Calculated properties

| compound | space group | system | method | remark | result | measured |
|---|---|---|---|---|---|---|
| trigonal WNbSe2Te2 | P3m1 | - | DFT (LDA) | doubtful: it includes the strain energy of another functional's geometry | formation energy -0.48 eV atom⁻¹ | - |
| Ge2SbScS5 | P3m1 | - | vdW-DF-C09 | - | volume per atom 21.1 Å^3/atom | - |
| Li2Zn2GaSb | Pm | - | SevenNet-l3i5 (machine-learned potential) | - | arithmetic mean of the Voigt and Reuss shear moduli 12.33 GPa; VRH-averaged elastic modulus E 33.41 GPa | - |
| tetragonal InBP2 | P-4m2 | (001) plane strained biaxially by +3% | PBE+D4 | without LO-TO splitting | maximum zone-center phonon frequency (no LO-TO splitting) 619 cm-1 | - |
| tetragonal WNbCo6 | P4/mmm | (001) plane strained biaxially by +3.6% | PET-MAD-S 1.6 (machine-learned potential) | - | volume per atom 11.9 Å^3/atom | - |
| tetragonal LiAg3 | I4/mmm | - | DFT (r2SCAN) | - | formation energy -0.13 eV atom⁻¹ | - |
| V6PN2 | P-31c | - | DFT (LDA) | - | N(E) within ~0.4 eV of EF 0.734 states/eV per atom; total-energy difference E − E(ordered P312) 10.03 meV/atom | - |
| hexagonal NbN | P63mc | - | SevenNet-l3i5 (machine-learned potential) | - | E − E_rocksalt 167.1 meV/atom | - |
| hexagonal AlN | P63/mmc | - | HSE06@PBE | - | calculated direct gap Eg,dir 6.839 eV | AlN (F-43m): smallest direct gap = 5.93 eV (film, spectroscopic ellipsometry) |
| rhombohedral RbAsF6 | R-3 | at a pressure of 12 GPa | DFT-PBE | - | volume per atom 12.6 Å^3/atom | - |
| Be3CuO4 | Amm2 | - | DFT-PBE | - | lattice constant a 2.755 Å; cell parameter along the b axis 6.716 Å; c lattice constant 7.334 Å; density ρ 3.783 g cm⁻³; average nearest-neighbor distance ⟨dNN⟩ 1.670 Å | - |
| monoclinic V6CN5 | P2/m | (001) plane strained biaxially by -1% | PET-MAD-S 1.6 (machine-learned potential) | - | volume per atom 8.6 Å^3/atom | - |
| orthorhombic NiGe | Pnma | (001) plane strained biaxially by +1.5% | AM05 | - | N(E) within ~0.2 eV of EF 0.299 states/eV per atom | - |
| CdI2-type MgBr2 | P-3m1 | - | PET-MAD-S 1.6+D3(BJ) (machine-learned potential) | - | volume per atom 26.2 Å^3/atom | - |
| tetragonal Fe6GeSi | P4/mmm | (001) plane strained biaxially by +1% | DFT-PBEsol | - | total magnetic moment per atom 1.54 Bohr magnetons per atom | - |
| CrSe2 | - | 2D sheet | DFT-PBE | - | N(E) within ~0.2 eV of EF 0.780 states/eV per atom; DOS spin polarization near EF 85.31 %; largest single-site spin moment (m_max) 2.355 μ_B | - |
| orthorhombic Hf2TiCN2 | Imm2 | (001) biaxial strain, ε∥ = +2.25%, ε⊥ = 0 | LAK | - | N(E) within ~0.2 eV of EF 0.322 states/eV per atom | - |
| tetragonal SrMoO4 | - | - | HSEsol | - | calculated direct gap Eg,dir 5.142 eV | - |
| rhombohedral AgCu3O2 | R-3m | - | SevenNet-0 (machine-learned potential) | - | C44 4.19 GPa; Poisson's ratio νH in the Hill approximation 0.431; longitudinal sound velocity vl (polycrystalline) 3.777 km/s; polycrystalline transverse sound velocity 1.316 km/s; Debye temperature ΘD from the average sound velocity 184.6 K | - |
| AsSbSeTe2 | R3m | - | DFT-PBE | doubtful: it includes the strain energy of another functional's geometry | formation energy -0.10 eV atom⁻¹ | - |
| orthorhombic RuCoIrPtSi8 | Pmm2 | - | RPBE | doubtful: it includes the strain energy of another functional's geometry | formation energy -0.39 eV atom⁻¹ | - |
| tetragonal CuScO2 | P4/mmm | - | DFT-PBEsol | - | volume per atom 10.2 Å^3/atom | CuScO2 (P63/mmc): volume = 12.78 Å³/atom (200 K, diffraction) |
| Tl4Ga4SSe7 | Pm | - | rev-vdW-DF2 | - | density ρ 6.352 g cm⁻³; average nearest-neighbor distance ⟨dNN⟩ 2.537 Å; lattice constant a 6.849 Å; cell parameter along the b axis 3.927 Å; c lattice constant 16.34 Å; conventional unit cell angle β 90.08 deg | - |
| rhombohedral ZnCdSSe | R3m | - | DFT (LDA) | - | calculated VBM–CBM gap 1.05 eV | Cd0.5Zn0.5S0.5Se0.5 (wurtzite, P63mc): band gap = 2.45 eV (film, 300 K, optical transmission) |
| BaCaTi2O6 | P4/mmm | +1.5% biaxial strain in the (001) plane | rigid-ion Morse (force field) | - | volume per atom 12.3 Å^3/atom | - |
| tetragonal HfNi2Si2 | I4/mmm | - | DFT (r2SCAN) | - | volume per atom 13.3 Å^3/atom | - |
| CuBr | - | 2D sheet | vdW-DF | - | ionization potential 5.64 eV | - |
| cubic GaP | F-43m | with the lattice vectors of InP | PET-OMAD-S (machine-learned potential) | - | bulk modulus B 22 GPa | unstrained GaP (cubic, F-43m): bulk modulus = 89 GPa |
| wurtzite GaAs | P63mc | (0001) plane strained biaxially by -1.5% | RPBE | - | strain-induced change in total energy 5.312 meV/atom; mean in-plane stress (negative in compression) -2.234 GPa | - |
| orthorhombic Ni2GeSi | Pmm2 | (001) plane strained biaxially by -1% | DFT-PBEsol | - | N(E) within ~0.2 eV of EF 0.308 states/eV per atom; average electron speed at the Fermi level 5.959 10⁵ m/s; mean in-plane stress (negative in compression) -3.172 GPa | - |
| AsNbO4 | Cmcm | on the lattice of AsVO4 | LDA+U | - | calculated VBM–CBM gap 0.37 eV | - |
| RbKPtI6 | F-43m | +1.5% uniaxial strain along [111], other dimensions held | DFT-PBEsol | doubtful: the gap is so narrow that the bands may be inverted | direction-averaged hole mass mh (harmonic mean) 0.747 m₀ | - |